Calculated properties

SrBaNBr in R3m, no. 160, O incorporated on the N sublattice ($\mathrm{O_{N}}$), 1 out of 7 by DFT (PBEsol) => lattice constant a 3.960 Å, lattice constant c 22.61 Å, mean distance from the doped site to its 6 nearest neighbours 2.702 Å, change in volume per atom -1.419 %
Pt3PdSi4 in Pm by r2SCAN meta-GGA => lattice constant a 5.588 Å, lattice constant b 3.583 Å, lattice constant c 5.993 Å
MoZrO$_5$ in Pm, no. 6 by DFT (PBEsol) => lattice constant a 3.926 Å, lattice constant b 3.759 Å, lattice constant c 6.477 Å, density 4.683 g/cm³, mean distance to the nearest neighbour 1.878 Å, mean distance from Mo to its 6 nearest neighbours 1.920 Å
TiZrGe$_2$Si$_2$ in F222, no. 22 by DFT (PBE) => lattice constant a 5.081 Å, lattice constant b 8.679 Å, lattice constant c 8.918 Å
MoNb$_2$N$_3$ in Cmcm, no. 63 by DFT-LDA => lattice constant a 8.751 Å, lattice constant b 5.070 Å, lattice constant c 5.439 Å, density 8.912 g/cm³, mean distance to the nearest neighbour 2.158 Å, shortest distance between two atoms 2.153 Å
In$_7$As$_4$Sb$_3$ in P1, no. 1 by r2SCAN meta-GGA => lattice constant a 7.710 Å, lattice constant b 11.76 Å, lattice constant c 11.80 Å
Ge$_2$BiSbTe$_5$ in R3m, no. 160, Sc incorporated on the Bi sublattice ($\mathrm{Sc_{Bi}}$), 1 out of 4 by r2SCAN+rVV10 => lattice constant a 4.217 Å, lattice constant c 54.12 Å, mean distance from the doped site to its 6 nearest neighbours 2.964 Å, change in volume per atom -0.695 %
potassium molybdate(VI) in C2/m, no. 12 by r2SCAN meta-GGA => lattice constant a 12.36 Å, lattice constant b 6.051 Å, lattice constant c 7.517 Å, density 3.120 g/cm³, mean distance to the nearest neighbour 2.033 Å, β of the conventional cell 115.6 °; vs measured: a = 12.348, b = 6.081, c = 7.538 Å (X-ray diffraction, on the paper's own axes), density 3.105 g/cm³ (monoclinic, X-ray powder diffraction)
indium monoantimonide in Cmc2$_1$, no. 36, +3.6% biaxial strain in the (11$\bar{2}$0) plane by DFT (PBE) => lattice constant a 4.594 Å, lattice constant b 8.365 Å, lattice constant c 7.946 Å
SnGe$_4$Si in C2, no. 5 by DFT (PBEsol) => lattice constant a 8.478 Å, lattice constant b 8.497 Å, lattice constant c 7.177 Å
GeSi$_7$ in Amm2, no. 38, Bi incorporated on the Ge sublattice ($\mathrm{Bi_{Ge}}$), 1 out of 4 by DFT (PBE) => lattice constant a 3.920 Å, lattice constant b 7.837 Å, lattice constant c 11.07 Å, mean distance from the doped site to its 4 nearest neighbours 2.657 Å, change in volume per atom 1.767 %
zinc tin trioxide in C2/m, no. 12, Sb incorporated on the Zn sublattice ($\mathrm{Sb_{Zn}}$), 1 out of 6 by DFT (PBE) => lattice constant a 12.10 Å, lattice constant b 3.272 Å, lattice constant c 8.239 Å, mean distance from the doped site to its 4 nearest neighbours 2.150 Å, change in volume per atom 3.566 %
ZnMg$_5$O$_6$ in C2/m, no. 12, F incorporated on the O sublattice ($\mathrm{F_{O}}$) (next to 4 Mg and 2 Zn), 1 out of 12 by r2SCAN meta-GGA => lattice constant a 15.65 Å, lattice constant b 2.994 Å, lattice constant c 5.213 Å, mean distance from the doped site to its 6 nearest neighbours 2.228 Å, change in volume per atom 3.361 %
Sn$_2$AgLi$_2$ in I4$_1$/amd, no. 141 by DFT (PBEsol) => lattice constant a 4.551 Å, lattice constant c 19.81 Å, density 5.817 g/cm³, mean distance to the nearest neighbour 2.734 Å, shortest distance between two atoms 2.726 Å; vs measured: a = 4.563, c = 20.182 Å (single crystal, single-crystal X-ray diffraction)
GeSb$_2$Se$_2$Te$_2$ in R3m, no. 160 by rev-vdW-DF2 => lattice constant a 4.146 Å, lattice constant c 40.16 Å
SnSi$_5$C$_6$ in P3m1, no. 156 by DFT-LDA => lattice constant a 3.139 Å, lattice constant c 15.49 Å
HfTi3Si4 in Pm by DFT (PBE) => lattice constant a 5.080 Å, lattice constant b 3.678 Å, lattice constant c 6.645 Å
ZnTiO3 in P-1, In substituting for Zn, 1 in 6 by DFT (PBEsol) => lattice constant a 3.182 Å, lattice constant b 5.893 Å, lattice constant c 6.630 Å, mean distance from the doped site to its 6 nearest neighbours 2.169 Å, change in volume per atom 2.212 %
Mo$_3$WS$_5$Se$_3$ in Pm, no. 6 by PBE+D3(BJ) => lattice constant a 5.533 Å, lattice constant b 3.199 Å, lattice constant c 12.41 Å, density 6.570 g/cm³, mean distance to the nearest neighbour 2.430 Å, β of the conventional cell 90.44 °
SnGe in F-43m by DFT (PBEsol) => lattice constant a 6.110 Å
A-type yttrium(III) oxide in P$\bar{3}$m1, no. 164, F incorporated on the O sublattice ($\mathrm{F_{O}}$) (6-fold site), doped at 1 in 18, biaxially strained by +1% in the (0001) plane by DFT (PBE) => lattice constant a 3.705 Å, lattice constant c 5.842 Å, mean distance from the doped site to its 6 nearest neighbours 2.700 Å, change in volume per atom 0.082 %
ThSbTe in P4/nmm by r2SCAN meta-GGA => lattice constant a 4.452 Å, lattice constant c 9.170 Å
rock salt hafnium(III) nitride by DFT (PBE) => lattice constant a 4.549 Å, density 13.58 g/cm³, mean distance to the nearest neighbour 2.275 Å, mean distance from N to its 6 nearest neighbours 2.275 Å; vs measured: a = 4.54 Å (rock-salt), density 14 g/cm³ (theoretical density)
Al$_4$ZnCu in I422, no. 97 by DFT (PBE) => lattice constant a 6.178 Å, lattice constant c 4.933 Å
MoSSe in P-6m2 by PBE+D3(BJ) => lattice constant a 3.210 Å, lattice constant c 12.39 Å
Ga$_4$In$_2$P$_5$As in P1, no. 1, Hf incorporated on the In sublattice ($\mathrm{Hf_{In}}$) (next to 1 As and 3 P), 1 out of 4 by DFT (PBEsol) => lattice constant a 3.970 Å, lattice constant b 6.513 Å, lattice constant c 10.51 Å, mean distance from the doped site to its 4 nearest neighbours 2.496 Å, change in volume per atom 0.232 %
AlInO$_3$ in P6$_3$/mmc, no. 194, Ge incorporated on the Al sublattice ($\mathrm{Ge_{Al}}$), 1 out of 6 by DFT (PBE) => lattice constant a 3.317 Å, lattice constant c 12.06 Å, mean distance from the doped site to its 5 nearest neighbours 1.957 Å, change in volume per atom 2.280 %
beta-niobium subnitride in P$\bar{3}$1m, no. 162, W incorporated on the Nb sublattice ($\mathrm{W_{Nb}}$), 1 out of 18 by DFT (PBEsol) => lattice constant a 5.257 Å, lattice constant c 4.938 Å, mean distance from the doped site to its 3 nearest neighbours 2.110 Å, change in volume per atom -0.531 %
Al$_8$Se$_5$S$_3$ in P3m1, no. 156, Sn incorporated on the Al sublattice ($\mathrm{Sn_{Al}}$) (site 5 of 8), 1 out of 24 by r2SCAN+D3(BJ) => lattice constant a 3.673 Å, lattice constant c 32.46 Å, mean distance from the doped site to its 4 nearest neighbours 2.632 Å, change in volume per atom -0.006 %
Ga$_5$InP$_2$As$_4$ in Pm, no. 6 by DFT (PBEsol) => lattice constant a 6.932 Å, lattice constant b 4.005 Å, lattice constant c 9.787 Å
SnMn$_3$ in P6$_3$/mmc, no. 194, Pb incorporated on the Sn sublattice ($\mathrm{Pb_{Sn}}$), 1 out of 6 by DFT (PBEsol) => lattice constant a 5.387 Å, lattice constant c 4.253 Å, mean distance from the doped site to its 12 nearest neighbours 2.736 Å, change in volume per atom 0.888 %
WMoN2 in P63/mmc, Mn substituting for W, 1 in 8 by DFT (PBE) => lattice constant a 2.853 Å, lattice constant c 11.50 Å, mean distance from the doped site to its 6 nearest neighbours 2.226 Å, change in volume per atom -0.659 %